First-principles data

| formula | symmetry | system | method | remark | result | expt. |
|---|---|---|---|---|---|---|
| CuCa₂O₂Cl₂ | I4/mmm | +1.2% isotropic strain within the (001) plane | PET-OMAD-S (machine-learned potential) | - | volume 16 Å³ per atom | unstrained CuCa2O2Cl2 (I4/mmm): volume 15.99 Å³/atom (diffraction) |
| Mn₂ScLaO₆ | P3̄m1 | - | MACE-MPA-0 (machine-learned potential) | - | elastic constant C44 82.23 GPa | - |
| Sn₂ZrHfSe₈ | - | nanosheet, +2.4% uniaxial strain along the shortest lattice vector, other dimensions fixed | optB88-vdW | - | energy relative to the unstrained cell 4.619 meV/atom; uniaxial stress, positive in tension 1.324 N/m | - |
| Hf₂SrBaS₆ | P6̄m2 | - | LDA | doubtful: it includes the strain energy of another functional's geometry | formation energy -1.9 eV per atom | - |
| PtIrAlAs | Pmn21 | - | PBE | without LO-TO splitting | highest zone-center phonon 341 cm⁻¹ | - |
| PtBe₁₂ | I4/mmm | +2.25% uniaxial strain parallel to [001] | AM05 | - | volume 9 Å³ per atom | - |
| rock-salt VC | Fm3̄m | +2% isotropic strain within the (001) plane | rev-vdW-DF2 | - | lowest optical phonon at the zone centre (negative if imaginary) 489.3 cm⁻¹ | - |
| Sn₆Cu₅Au | P3̄m1 | - | AM05 | - | density of states within about 0.4 eV of the Fermi level 0.319 states/eV per atom | - |
| InAgAsCl | I2₁2₁2₁ | +1% isotropic strain within the (001) plane | HSE06@PBE | - | calculated smallest direct gap 1.191 eV | - |
| SnSi₁₁ | Cm | - | MACE-MPA-0 (machine-learned potential) | - | formation energy 0.1 eV per atom | - |
| WHfSe₄ | - | nanosheet | r2SCAN | doubtful | work function 5.0 eV | - |
| Pd | - | - | revPBE | - | density of states within about 0.2 eV of the Fermi level 2.252 states/eV per atom; mean Fermi velocity 2.663 10⁵ m/s; shear modulus (Hill average) 39.68 GPa; Young's modulus (Hill average) 109.8 GPa; elastic constant C11 182.6 GPa; elastic constant C12 143.7 GPa | shear modulus 43.6 GPa (fcc), Young's modulus 121 GPa, C11 234.1 GPa (0 K, adiabatic), C12 176 GPa (fcc, 298 K) |
| RbBr | Fm3̄m | same cell size and shape as RbI | LDA | - | electron effective mass 0.36 electron masses | - |
| grattarolaite (Fe₃PO₇) | R3m | +2.4% isotropic strain within the (0001) plane | PET-OMat-S (machine-learned potential) | not the ground state | volume 12 Å³ per atom | unstrained Fe3PO7 (R3m): volume 11.54 Å³/atom (diffraction) |
| alpha-PbMgNa₂ | - | - | r2SCAN | - | volume 28 Å³ per atom | volume 28.75 Å³/atom (293 K, diffraction) |
| NiPdCoMn | Pmmm | - | PW91 | - | magnetic moment 1.5 μB per atom | - |
| TiGeO₄ | P6₃mc | - | LDA | - | calculated band gap 4.3 eV | - |
| CdMgGe₂O₄ | Pm | same cell size and shape as MgCdSn₂O₄ | r2SCAN | - | hole mass (harmonic mean over directions) 1.085 m_e | - |
| rock-salt SrO | Fm3̄m | - | PBEsol | - | volume 17 Å³ per atom | volume 17.01 Å³/atom (diffraction) |
| SnRuSr₂O₆ | P4/mcc | - | SevenNet-0 (machine-learned potential) | - | volume 13 Å³ per atom | - |
| ScYO₃ | R3̄c | - | PBEsol | - | hole mass (harmonic mean over directions) 0.757 m_e | - |
| ordered Ge₂.₅Si₀.₅N₄ | R3̄m | - | PET-OMat-S (machine-learned potential) | - | formation energy -0.2 eV per atom | - |
| Ni3Ag | Cmmm | - | PBEsol | - | density of states within about 0.2 eV of the Fermi level 1.457 states/eV per atom; mean Fermi velocity 2.190 10⁵ m/s; spin polarisation near the Fermi level -72.48 %; largest spin moment on one atom 0.538 μB | - |
| PtIrO₄ | P3̄m1 | - | PBE+D3(BJ) | - | bulk modulus 80 GPa | - |